Calculated properties

We ran HSE06 hybrid DFT on Nb2Pd in C2/m and found that its mean atomic volume is 16.6 Å³/atom.

When In3TiAl2Sb6 in No. 25 is calculated with r2SCAN meta-GGA (remark: doubtful: the cell isn't fully relaxed), the mean atomic volume is 32.7 Å³/atom.

We ran SCAN+rVV10 on VPd3 in Pm-3m and found that its mean atomic volume is 14.2 Å³/atom. Measurements on VPd3 (I4/mmm) find a volume of 14.34 Å³/atom (diffraction).

We ran DFT (PBEsol) on KBeAs in No. 187 and found that its mean atomic volume is 22.3 Å³/atom.